Calculated properties

CsCl-type AlNi, substitutional Ge impurity at the Al site (Ge$_{\mathrm{Al}}$), substitution level 1/16 | PET-OMat-S (machine-learned potential) | substitution energy E$_{sub}$: 1.1 eV
C54 TiSi2 in Fddd, (010) surface, 4.1 Å film | DFT-LDA | avg. NN distance r$_{NN}$: 2.446 Å | z$_{max}$ − z$_{min}$ of the slab's atomic positions: 3.005 Å | closest atom–atom distance: 2.422 Å
Li$_4$OI$_2$ in #139 | MACE-MPA-0+D3(BJ) (machine-learned potential) | atomic volume: 18 Å³ per atom
NiCu2 in Fm-3m, (111) surface, 19.0 Å film | DFT-LDA | calculated E$_{gap}$: 0.0 eV
HfTiC in #160 | GGA-PBEsol | enthalpy of formation: -0.7 eV/atom
Zn$_2$PBr in #156, substitutional Te impurity at the P site (Te$_{\mathrm{P}}$), substitution level 1/9 | r²SCAN | calculated HOMO-LUMO energy gap ΔE$_{HL}$: 0.000 eV
AlB$_5$N$_6$ in #189 | PET-OMAD-S+D3(BJ) (machine-learned potential) | atomic volume: 9 Å³ per atom
SiO2, (110) film, about 11 Å thick, with S for the outermost O | HSE | calculated E$_{gap}$: 4.3 eV
PdAuSn$_8$ in #21 | GGA-PBE (remark: doubtful) | density of states within about 0.2 eV of the Fermi energy: 0.449 states/eV per atom
W$_9$Ge$_6$Si$_{10}$Sb$_2$ in #8, mid pair | PET-MAD-S 1.6 (machine-learned potential) | pair association energy (negative favors association): -0.202 eV
InGaAl2O6 in No. 8, substitutional mercury impurity at the aluminum site (HgAl) (6-fold site), on 1 of 6 sublattice sites | GGA-PBE | cell parameter a: 12.91 Å | lattice parameter b: 3.152 Å | c-axis lattice parameter: 5.920 Å | mean dopant–neighbour distance over the 6 closest atoms: 2.311 Å | relative change in mean atomic volume: 5.292 %
alpha-GeSe in Pnma | rev-vdW-DF2 | atomic volume: 23 Å³ per atom; vs measured: volume = 22.91 Å³/atom (diffraction)
C15 HfW2 in Fd-3m, Y substituting for Hf, 1 in 8 | LDA (VWN) | density of states within about 0.4 eV of the Fermi energy: 0.528 states/eV per atom
rhombohedral BiAlO3 in R3c | HSE06@PBE | calculated widest DOS gap near the Fermi level E$_F$: 3.915 eV | calculated HOMO-LUMO energy gap ΔE$_{HL}$: 3.915 eV
Ba$_2$Mg$_3$Zr$_2$Co$_2$ in #10 | GGA-PBE | enthalpy of formation: 0.1 eV/atom
Tl$_2$VCS in #187, (11$\bar{2}$0)-oriented surface, 6.9 Å slab | DFT-LDA | largest single-site spin moment (m$_{max}$): 1.208 μ_B
WMo3S8 in P-6m2 | SevenNet-0+D3(BJ) (machine-learned potential) | Voigt–Reuss–Hill shear modulus: 32.93 GPa | Young's modulus (Voigt–Reuss–Hill average): 86.08 GPa | C11: 210.4 GPa | C12: 109.6 GPa | C13: 17.70 GPa | C33: 79.83 GPa
NbCoCu in #74, substitutional Mn impurity at the Nb site (Mn$_{\mathrm{Nb}}$), 25% Mn doping | DFT-LDA | density of states within about 0.4 eV of the Fermi energy: 1.163 states/eV per atom | spin polarization ratio near the Fermi energy: -13.66 % | cell spin magnetic moment: 4.173 μ_B | largest single-site spin moment (m$_{max}$): 2.833 μ_B
Fe$_4$MnPdPt$_2$Ni$_8$ in #42 | GGA-PBEsol | enthalpy of formation: -0.1 eV/atom
ordered Cd$_{0.5}$Zn$_{0.5}$Se in #115, substitutional Cu impurity at the Cd site (Cu$_{\mathrm{Cd}}$), 12.5% Cu doping | GGA-PBEsol | cell parameter a: 4.085 Å | c-axis lattice parameter: 5.871 Å | mean dopant–neighbour distance over the 4 closest atoms: 2.399 Å | relative change in mean atomic volume: -2.186 %
Sn$_4$MgCd$_3$O$_8$, two-dimensional crystal | WC (remark: doubtful: it includes the strain energy of another functional's geometry) | enthalpy of formation: -1.1 eV/atom
LiAg$_2$Cd, (110)-oriented film, approximately 9 Å thick | GGA-PBEsol | density of states within about 0.2 eV of the Fermi energy: 0.388 states/eV per atom
Fe$_3$Ge$_2$ in #187, (11$\bar{2}$0)-oriented surface, 7.9 Å slab | GGA-PBEsol | surface energy σ: 1.8 J m-2
MgAl in #227 | AM05 | enthalpy of formation: 0.1 eV/atom
B2NP in P3m1, neutral P vacancy, 36-atom cell | HSE06@PBE | calculated widest DOS gap near the Fermi level E$_F$: 1.596 eV | calculated HOMO-LUMO energy gap ΔE$_{HL}$: 1.596 eV | cell spin magnetic moment: 1 μ_B | largest single-site spin moment (m$_{max}$): 0.148 μ_B
Cs$_2$NiO$_2$ in #139, substitutional Ga impurity at the Ni site (Ga$_{\mathrm{Ni}}$), substitution level 1/5 | GGA-PBEsol | cell parameter a: 4.337 Å | c-axis lattice parameter: 13.55 Å | mean dopant–neighbour distance over the 2 closest atoms: 1.687 Å | relative change in mean atomic volume: 0.451 %
AlIn$_3$Ga$_2$As$_6$ in #1 | PET-OMat-S (machine-learned potential) | atomic volume: 27 Å³ per atom
ordered AlSb$_{0.75}$As$_{0.25}$ in #215 | GGA-PBE | enthalpy of formation: -0.2 eV/atom
WC-type NbN in P-6m2, (11-20) surface, 14.6 Å film | GGA-PBEsol (remark: doubtful: it includes the strain energy of another functional's geometry) | surface energy σ: 3.4 J m-2
Hf2ZrS3Se3 in Cm, sheet, 1 layer | r²SCAN | calculated smallest direct gap: 1.075 eV
SiGe2N4 in Imma | GGA-PBEsol | average nearest-neighbor distance around Ge (CN = 4): 1.931 Å
ordered InAs$_{0.75}$P$_{0.25}$ in #215 | GGA-PBE | excess enthalpy over a mechanical mixture of F$\bar{4}$3m InAs and F$\bar{4}$3m InP: 4.910 meV per atom